Calculated properties

| Compound | Symmetry | System | lab value | Theory | Computed energy gap [eV] |
|---|---|---|---|---|---|
| lanthanum yttrium lutetium oxide La2YLuO6 | No. 6 | +1.6% (100) biaxial strain, out-of-plane dimension fixed | - | HSE06 | 5.4 |
| ramsdellite MnO2 | Pnma | +3% biaxial strain in the (001) plane | unstrained MnO2 (β, P42/mnm): band gap 0.26 eV | PBE | 0.8 |
| strontium calcium hafnium oxide SrCaHf2O6 | No. 44 | - | - | LDA | 4.1 |
| barium iron zirconium oxide BaFe2ZrO6 | No. 146 | - | - | PBEsol | 0.8 |
| hafnium germanate | No. 65 | - | - | PBEsol | 1.4 |
| Li-Pd-Al compound Li2PdAl | No. 216 | - | - | vdW-DF | 0.0 |
| NiAs-type RhBi | P63/mmc | - | band gap 0 eV (B8_1, a metal, no gap) | PBE | 0.0 |
| K2MnF6 | Fm-3m | on the lattice of Rb2MnF6 | - | r2SCAN | 3.6 |
| copper rhodium arsenide CuRhAs | No. 189 | - | - | WC | 0.0 |
| 1T-hafnium disulfide | - | - | band gap 1.9 eV | GW (G0W0 from LDA) | 1.9 |
| Mo4SSe7 | No. 156 | -1% (0001) biaxial strain | - | HSE06@PBE | 1.2 |
| AgSn | P-6m2 | on the lattice of AgAl | - | PBEsol | 0.0 |
| LuScO3 | P3m1 | on the lattice of GdScO3 | - | HSEsol | 5.1 |
| ReO3-type tungsten trioxide | - | +1.6% (110) biaxial strain, out-of-plane dimension fixed | unstrained WO3 (P21/c): band gap 2.75 eV (crystalline) | PBE | 0.6 |
| Ni-Mg-Zn compound NiMgZn2 | No. 123 | - | - | revTPSS | 0.0 |
| ScInSe2Te | - | sheet | - | HSE06 | 0.8 |
| Li2TaNbO6 | Pmm2 | - | - | PBE0@PBE | 4.5 |
| ruthenium palladium cobalt silicide RuPd2Co3Si3 | No. 38 | - | - | optB88-vdW | 0.0 |
| wurtzite lithium fluoride | - | -2% (11-20) biaxial strain | unstrained LiF (Fm-3m): band gap 13.6 eV (direct) | GW (G0W0 from PBE) | 12.0 |
| CdBeSeTe | No. 156 | - | - | HSE06+D3(BJ) | 1.2 |
| PZT 50/50 | No. 25 | - | - | HSE06 | 3.6 |
| H4NF | No. 186 | - | - | r2SCAN | 6.5 |
| Nb2W2As3P5 | No. 8 | +2% axial strain in the [010] direction | - | r2SCAN | 0.0 |
| merenskyite (palladium ditelluride) | - | shear strain of +2.25% between the [1-100] and [0001] directions | unstrained PdTe2 (P-3m1): band gap 0 eV (a metal, no gap) | LDA+SOC | 0.0 |
| rock-salt lead telluride | No. 225 | +1% (001) biaxial strain | unstrained PbTe (Fm-3m): band gap 0.3 eV (approximate) | GW (G0W0 from PBEsol) | 1.1 |
| Ru-Rh-Ni-Al compound Ru2RhNiAl4 | No. 166 | - | - | PW91 | 0.0 |
| zinc-blende gallium arsenide | - | - | band gap 1.42 eV (cubic, direct) | GW (G0W0 from PBE) | 0.8 |
| AlNbSe2Te2 | No. 187 | - | - | vdW-DF-cx | 0.0 |
| hafnium titanium nitride Hf4TiN5 | No. 166 | - | - | TPSS | 0.0 |
| C49 TiSi2 | Cmcm | +2% uniaxial strain along [010] | unstrained TiSi2 (C49, Cmcm): band gap 0 eV (metallic, no gap) | PBE | 0.0 |
| chromium nitride | No. 139 | +2.4% (001) biaxial strain | - | LDA | 0.0 |
| rock-salt indium nitride | No. 225 | - | InN (phase not stated): band gap 0.7 eV (298 K, low doping, approximate) | LDA | 0.2 |